Simulation summary

According to PW91, In3P2As (space group Imm2) has a ΔH_f of -0.3 eV atom⁻¹. According to DFT (PBE), calcium ruthenium tantalum oxide (Ca₂RuTaO₆) (space group P4/mmm, #123) has a ΔH_f of -2.5 eV atom⁻¹. At the DFT (PBEsol) level, zirconium hafnium nitride (ZrHf₃N₄) (space group C2/m, #12) shows a ΔH_f of -1.9 eV atom⁻¹. At the r2SCAN meta-GGA level, a sheet of SnP5 (remark: doubtful: it includes the strain energy of another functional's geometry) shows a ΔH_f of 0.6 eV atom⁻¹. According to DFT-LDA, aluminum indium arsenide (AlInAs₂) (space group P3m1, #156) (remark: doubtful: it includes the strain energy of another functional's geometry) has a ΔH_f of -0.1 eV atom⁻¹. At the r2SCAN meta-GGA level, hafnium cobalt germanide (Hf₄Co₇Ge₆) (space group Im-3m, #229) shows a ΔH_f of -0.5 eV atom⁻¹. At the DFT (PBE) level, terbium iridium silicide (TbIrSi₂) (space group Immm, #71) shows a ΔH_f of -0.9 eV atom⁻¹. According to DFT (PBE), intermetallic MgDy₄Mn (space group F-43m, #216) has a ΔH_f of 0.0 eV atom⁻¹. According to rSCAN, CdSSeSn (space group R3m, #160) (remark: doubtful: it includes the strain energy of another functional's geometry) has a ΔH_f of -0.5 eV atom⁻¹. According to DFT (PBE), cubic strontium zirconium trioxide (space group Pm-3m, #221) has a ΔH_f of -3.2 eV atom⁻¹. In experiments on SrZrO3 (orthorhombic perovskite, Pnma), the formation enthalpy is -1768 kJ/mol (powder, 298.15 K, emf third-law analysis combined with binary oxide data). At the DFT (PBEsol) level, As₅Ga₅InSb (space group P3m1, #156) shows a ΔH_f of -0.2 eV atom⁻¹. According to LAK, intermetallic Ta₃NbAl₈ (space group P3m1, #156) (remark: doubtful: it includes the strain energy of another functional's geometry) has a ΔH_f of -0.3 eV atom⁻¹. According to PBE+D3(BJ), Ga₂In₂SSe₃ (space group P3m1, #156) has a ΔH_f of -0.5 eV atom⁻¹. According to LAK, In4AlBAs6 (space group P3m1) (remark: doubtful: it includes the strain energy of another functional's geometry) has a ΔH_f of -0.2 eV atom⁻¹. According to DFT (PBEsol), Hf5CuSn3 (space group P63/mcm) has a ΔH_f of -0.5 eV atom⁻¹. According to DFT (PBE), manganese palladium boride (Mn₃Pd₉B₅) (space group P-62m, #189) has a ΔH_f of -0.1 eV atom⁻¹. At the WC level, zirconium titanium vanadium silicide (Zr₂TiVSi₄) (space group Pmmm, #47) (remark: doubtful: it includes the strain energy of another functional's geometry) shows a ΔH_f of -0.5 eV atom⁻¹. According to DFT-LDA, CsCl-type GaIr has a ΔH_f of -0.4 eV atom⁻¹. Experimentally, it has a formation enthalpy of -86.6 kJ/mol (298 K, direct synthesis calorimetry). At the DFT (PBEsol) level, orthorhombic tridymite (silicon(IV) oxide) (space group C222₁, #20) shows a ΔH_f of -2.9 eV atom⁻¹. In experiments on SiO2 (alpha quartz, P3121), the formation enthalpy is -910.94 kJ/mol. According to MACE-MPA-0 (machine-learned potential), zirconium titanate (space group P2₁/m, #11) has a ΔH_f of -3.3 eV atom⁻¹. Measurements on ZrTiO4 (orthorhombic alpha-PbO2 type, disordered, Pbcn) find a formation enthalpy of -2015 kJ/mol (powder, 298 K, oxide-melt solution calorimetry with tabulated oxide enthalpies). At the DFT-LDA level, GeMoSi (space group I4mm, #107) shows a ΔH_f of -0.4 eV atom⁻¹. At the LAK level, Mg₂S₃SeZn₂ (space group P1, #1) (P1 chemical order, 67% hetero-pairs) (remark: doubtful: it includes the strain energy of another functional's geometry) shows a ΔH_f of -1.3 eV atom⁻¹. At the DFT (PBE) level, zirconium niobium silicide (ZrNb₃Si₄) (space group Pmm2, #25) shows a ΔH_f of -0.4 eV atom⁻¹. At the RPBE level, CO₆Si₂ (space group C2, #5) (remark: doubtful: it includes the strain energy of another functional's geometry) shows a ΔH_f of -1.8 eV atom⁻¹.